Calculated properties

Ag5CuSn2 (space group #71), +2.4% biaxial strain in the (010) plane / DFT-PBE / cell length a: 3.699 angstrom / lattice parameter b: 4.210 angstrom / cell parameter along the c axis: 21.03 angstrom / D_calc: 8.518 g/cm³ / average nearest-neighbor distance: 2.845 angstrom / smallest first-neighbour distance of tin: 3.049 angstrom
lead metastannate (space group #99) / DFT (LDA) / volume: 13.2 Å^3/atom [experiment: PbSnO3 (Fd-3m): volume 15.39 Å³/atom (diffraction)]
Au4GaSn (space group #146) / PET-OMat-S (machine-learned potential) / E_f: -0.07 eV per atom
matlockite-type BaFI (space group #129), +1.6% uniaxial strain along [100] / PBE+D3 / calculated band-gap energy: 3.90 eV
rhombohedral potassium niobium oxide / DFT-PBEsol (remark: doubtful: the result may have an error that comes from the set-up or the analysis) / orientationally averaged effective hole mass (harmonic average): 1.428 m_e
21R-silicon carbide / MACE-MPA-0 (machine-learned potential) / E_f: -0.28 eV per atom [experiment: SiC (3C, F-43m): formation enthalpy -62.7 kJ/mol (298 K)]
aluminum antimonide (space group #216), -1.5% biaxial strain in the (001) plane / GW (G0W0 from PBE) / calculated band-gap energy: 1.50 eV [experiment: unstrained AlSb (F-43m): band gap 1.6 eV]
Ta2RhCoAl4 (space group R-3m), at 12 GPa / LAK / magnetic moment: 0.63 μB/atom
SnGe2C (space group P3m1) / r²SCAN+rVV10 / DOS within ~0.2 eV of EF: 0.355 states/eV per atom / mean Fermi velocity ⟨vF⟩: 7.472 10⁵ m/s
W2SSe3 (space group #156) / vdW-DF-C09 / volume: 19.5 Å^3/atom
NbW3Se6Te2 (space group #6), -1.6% uniaxial strain along [010] / optB88-vdW / strain energy per atom: 2.801 meV atom⁻¹ / uniaxial tensile stress (negative in compression): -2.401 GPa
NaCoO2 (space group P-3m1) / DFT-PBEsol / D_calc: 5.007 g/cm³ / average nearest-neighbor distance: 2.032 angstrom / cell length a: 2.861 angstrom / cell parameter along the c axis: 5.330 angstrom / shortest Co–X distance (X any atom): 1.924 angstrom
TiWAl6 (space group #12) / EAM (force field) (remark: doubtful: it relaxed to a cell whose proportions differ from the given one's by over 8%; without LO-TO splitting) / ω_max(Γ): 288 cm-1
HfTi4V2N7 (space group #160), -1.5% biaxial strain in the (0001) plane / PET-OMat-S (machine-learned potential) / strain energy per atom: 6.148 meV atom⁻¹ / mean in-plane stress (negative in compression): -6.838 GPa
C5SnN8 (space group #82), at 9 GPa / DFT-PBEsol / volume change: -6.079 %
fluorite-type strontium chloride (space group #225) / DFT-r2SCAN / static k value: 7.3 [experiment: static permittivity 9.19 (298 K)]
Si2CGe (space group #115), -2% biaxial strain in the (001) plane / DFT (LDA) / DOS within ~0.2 eV of EF: 0.234 states/eV per atom / mean in-plane stress (negative in compression): -3.703 GPa
L1₁-ordered PtCu / MEAM (force field) / E − E(Amm2): -222.4 meV atom⁻¹
GeSiO4 (space group #5), +2.4% uniaxial strain along [100], other dimensions held / DFT-PBE / electron effective mass: 0.66 m_e
Ta3Cr3N4 (space group #99) / LAK (remark: doubtful: a missing or small moment may come from starting with too little spin, or none) / DOS within ~0.2 eV of EF: 0.567 states/eV per atom
Sr2Pd2In (space group #15), +4.5% biaxial strain in the (100) plane, other dimensions held / DFT-PBEsol / calculated band-gap energy: 0.00 eV
Co4GeSi3 (space group #146), +3% biaxial strain in the (0001) plane, other dimensions held / DFT-PBEsol / average nearest-neighbor distance: 2.333 angstrom / smallest first-neighbour distance of cobalt: 2.327 angstrom / largest Co–ligand distance in the first coordination shell: 2.826 angstrom
TaTiO4 (space group #113) / MACE-MPA-0 (machine-learned potential) / volume: 11.5 Å^3/atom
L21-TiNi2Al / DFT (LDA) / volume: 12.0 Å^3/atom
TaNbC2 (space group #187) / SevenNet-0 (machine-learned potential) / E_f: -0.39 eV per atom
MoTi2Se6 (space group #12) / rVV10 / DOS within ~0.2 eV of EF: 0.631 states/eV per atom
Cu2CdZn2O5 (space group #160) / MACE-MPA-0 (machine-learned potential) / lowest zone-center optical phonon frequency (negative if imaginary): 35.04 cm-1
FeCoPtNi (space group #47), +1.2% biaxial strain in the (010) plane / DFT-PBEsol / magnetic moment: 1.39 μB/atom [experiment: unstrained Fe0.25Co0.25Ni0.25Pt0.25 (alloy, Fm-3m): saturation moment per atom 1.464 μB (magnetization isotherm at 50 K)]
indium monosulfide, two-dimensional (2D) nanosheet, -2.4% uniaxial strain along a shortest lattice vector / DFT-PBEsol / strain energy per atom: 3.452 meV atom⁻¹ / uniaxial stress (tension positive): -1.441 N/m
titanium orthosilicate (space group #166) / MACE-MPA-0 (machine-learned potential) / lowest zone-center optical phonon frequency (negative if imaginary): -190.6 cm-1
aluminum oxide (space group #152) / PW91 (remark: doubtful) / orientationally averaged effective hole mass (harmonic average): 4.878 m_e
Cs2CaH2Cl2 (space group #123), on the lattice of Rb2CaH2Cl2 / PBE+D4 / electron effective mass: 1.28 m_e